Computed values

crystal, space group, system, method, remark, result, expt.
Nb2CPb, P63/mmc, -, LAK, doubtful: it includes the strain energy of another functional's geometry, enthalpy of formation -0.28 eV per atom, -
ordered MgSn0.5Ge0.5N2, Pc, -, PET-MAD-S 1.6 (machine-learned potential), -, volume per atom 12.9 Å³ per atom, -
KCo2Zn9, P6/mmm, at 9 GPa, PBEsol, -, volume per atom 13.6 Å³ per atom, -
CoAl5, P2/m, -, PBE, -, volume per atom 14.7 Å³ per atom, -
ordered Cd0.25Zn0.75O, P3m1, -, PBEsol, -, volume per atom 12.9 Å³ per atom, -
GaB2N2As, Cm, "+2.4% biaxial strain in the (001) plane, other dimensions held", LDA, doubtful, directional harmonic mean hole mass ⟨1/m_h*⟩⁻¹ 0.305 mₑ, -
Fe7Ru, Im-3m, -, MACE-MPA-0 (machine-learned potential), -, Hill-averaged shear modulus G_H 85.47 GPa; modulus of elasticity (Hill average) 224.1 GPa; elastic constant C11 265.1 GPa; elastic constant C12 164.2 GPa; elastic constant C44 121.7 GPa; isotropic Poisson ratio (VRH) 0.311, -
CaPd2PAs, P4mm, -, PBE, -, enthalpy of formation -0.76 eV per atom, -
ordered Hf0.5Ti0.5VSe4, Cmm2, -, r2SCAN, -, volume per atom 22.8 Å³ per atom, -
Ge2BiSbTeSe4, Cm, -1.2% biaxial strain in the (100) plane, PBE, -, cell parameter a 13.32 angstrom; lattice parameter b 5.783 angstrom; length of lattice vector c 9.285 angstrom; crystal density 5.855 g cm⁻³; nearest-neighbor distance averaged over all atoms 2.664 angstrom; minimum distance from Ge to its nearest neighbors 2.553 angstrom, -
CrWB4, P-6m2, -, SCAN, -, density of states within about 0.4 eV of the Fermi energy 0.329 states/eV per atom, -
Ta3SnS6, P63/mcm, -, PBEsol, -, volume per atom 20.6 Å³ per atom, -
Al2Ti, Immm, on the lattice of Al2Cu, LDA, -, density of states within about 0.2 eV of the Fermi energy 1.237 states/eV per atom; avg. Fermi velocity v_F 2.643 10⁵ m/s, -
MoCSi, I4mm, "+3% biaxial strain in the (001) plane, other dimensions held", rSCAN, -, density of states within about 0.2 eV of the Fermi energy 0.688 states/eV per atom; avg. Fermi velocity v_F 4.206 10⁵ m/s, -
InGaS2, P63mc, -1.5% biaxial strain in the (0001) plane, PBE0@PBE, -, theoretical direct band gap 2.937 eV, -
perovskite KTaO3, -, -, HSE06, -, theoretical energy gap 3.43 eV, band gap = 3.4 eV
Ti4Pt3NiGe4, R3m, +3% biaxial strain in the (0001) plane, PBEsol, -, volume per atom 17.3 Å³ per atom, -
ordered Sn0.75Ge0.25O2, Cmmm, -, PBEsol, -, volume per atom 11.5 Å³ per atom, -
Li4SnO4, P-1, -, PBE, doubtful: it includes the strain energy of another functional's geometry, enthalpy of formation -1.80 eV per atom, -
Bi2FeAlO6, P4/mmm, -, PBE, -, total magnetic moment per atom 0.24 μB per atom, -
Au3Ag2Cu2Al2, P3m1, -, r2SCAN, -, theoretical energy gap 0.00 eV, -
KLaPt2Sb2, Pmm2, -0.5% biaxial strain in the (001) plane, PBE, -, cell parameter a 4.472 angstrom; lattice parameter b 4.568 angstrom; length of lattice vector c 7.910 angstrom; crystal density 8.341 g cm⁻³; nearest-neighbor distance averaged over all atoms 2.881 angstrom; minimum distance from K to its nearest neighbors 3.458 angstrom, -
WMoS2Se2, P3m1, "+1% biaxial strain in the (0001) plane, other dimensions held", PBE+D3(BJ), "doubtful: the k-points may have missed a band edge, or a crossing of bands", theoretical energy gap 0.72 eV, "WMoS2Se2 (alloy, P63/mmc): optical gap = 1.74 eV (nanostructure, UV-Vis absorbance)"
Ba3ZrTi2O9, Pmm2, +1.12% shear strain between [100] and [010], PET-MAD-S 1.6 (machine-learned potential), -, energy relative to the unstrained structure -2.563 meV/atom; shear stress 1.138 GPa, -
Co3Fe, P-3m1, -, PET-OMat-S (machine-learned potential), without LO-TO splitting, ω_max(Γ) 272 cm^-1, -
W, Fm-3m, -, PBE, doubtful: the cell is unstable against strain in DFT, elastic constant C11 71.63 GPa; elastic constant C12 388.7 GPa; elastic constant C44 -136.8 GPa, -
Ca2Mg2OF6, Pmmn, +2% biaxial strain in the (001) plane, PBEsol, -, energy relative to the unstrained structure 3.953 meV/atom; mean in-plane stress σ_∥ (positive = tensile) 2.944 GPa, -
ordered In0.6Al0.4P, R3m, -, r2SCAN, -, theoretical energy gap 1.72 eV, "In0.6Al0.4P (alloy, P63mc): band gap = 2.23 eV (nanostructure, 300 K, photoluminescence)"
ordered NaBr0.75Cl0.25, Pm-3m, on the lattice of Ag4Br3Cl, PBE, -, frequency of the lowest Γ-point optical mode (negative values denote imaginary frequencies) 55.92 cm^-1, -
matlockite-type SrFCl, P4/nmm, -1.2% biaxial strain in the (001) plane, HSE06@PBE, -, theoretical energy gap 7.29 eV, -
PtCd, R-3m, -, PBE, -, density of states within about 0.2 eV of the Fermi energy 0.521 states/eV per atom; avg. Fermi velocity v_F 7.147 10⁵ m/s, -
Ru3Pt2, P-3m1, -, LDA, -, density of states within about 0.2 eV of the Fermi energy 1.401 states/eV per atom, -